With GGA-PBEsol, we obtain for c-boron phosphide (-1% uniaxial strain along [110]) a lowest optical phonon at the zone centre (negative if imaginary) of 810.8 cm⁻¹, a mean lattice thermal conductivity at 300 K of 528.9 W/(m K) and a mean lattice thermal conductivity at 300 K with a single isotope of each element of 594.8 W/(m K). As measured, unstrained BP (zincblende, F-43m) has a thermal conductivity of 4.6 W/(cm K).
Calculations on CuAu-ordered InGaP2 in P-4m2 (-1.5% biaxial strain in the (001) plane) with PET-OMat-S+D3(BJ) (machine-learned potential) yield a volume of 22.4 Å³ per atom.
Calculations on WTa3 in P4/mmm with PW91 yield a density of states within about 0.2 eV of the Fermi level of 1.098 states/eV per atom and a mean Fermi velocity of 5.481 10⁵ m/s.
Calculations on monoclinic Cd2P2Sr in C2/m with GGA-PBEsol yield a lattice constant a of 7.471 Å, a lattice constant b of 4.315 Å, a lattice constant c of 7.190 Å, a density of 5.363 g/cm³, a mean distance to the nearest neighbour of 2.712 Å and a mean distance from Sr to its 6 nearest neighbours of 3.081 Å.
Calculations on NaCl-type barium selenide (-1% uniaxial strain along [111]) with GGA-PBEsol yield a lattice constant a of 6.558 Å, a density of 5.094 g/cm³, a mean distance to the nearest neighbour of 3.279 Å, a shortest distance from Ba to its first shell of neighbours of 3.279 Å, a longest distance from Ba to its first shell of neighbours of 3.279 Å and a mean transverse strain of 0.332 %. Measurements on unstrained BaSe (B1, Fm-3m) find a density of 5.02 g/cm³. Measurements on unstrained BaSe (rock-salt, Fm-3m) find a = 6.62 Å.
Calculations on cubic molybdenum dihydride in Fm-3m with GGA-PBEsol yield a volume of 6.9 Å³ per atom.
Calculations on BN in F-43m with GGA-PBEsol yield a bulk modulus of 387 GPa. Experiment gives it a bulk modulus of 401 GPa (zincblende, ceramic).
With r²SCAN, we obtain for tetragonal AlAs2In2Sb in I-4m2 a hole mass (harmonic mean over directions) of 0.093 m_e.
With GGA-PBEsol, we obtain for trigonal BeSeTeZn in P3m1 (-0.75% biaxial strain in the (0001) plane) a theoretical band gap of 1.34 eV.
With GGA-PBEsol, we obtain for tetragonal ordered Hf0.5Ti0.5N in P4/mmm a longitudinal speed of sound in a polycrystal of 7.269 km/s, a transverse speed of sound in a polycrystal of 4.248 km/s and an elastic Debye temperature of 641.6 K.
Calculations on tetragonal TaW2 in I4/mmm (on the lattice of W2Mo) with PET-MAD-S 1.6 (machine-learned potential) yield a lowest optical phonon at the zone centre (negative if imaginary) of 152.6 cm⁻¹.
Calculations on NbC in P63/mmc (on the lattice of NbN) with BLYP (remark: doubtful) yield a mean Fermi velocity of 4.017 10⁵ m/s.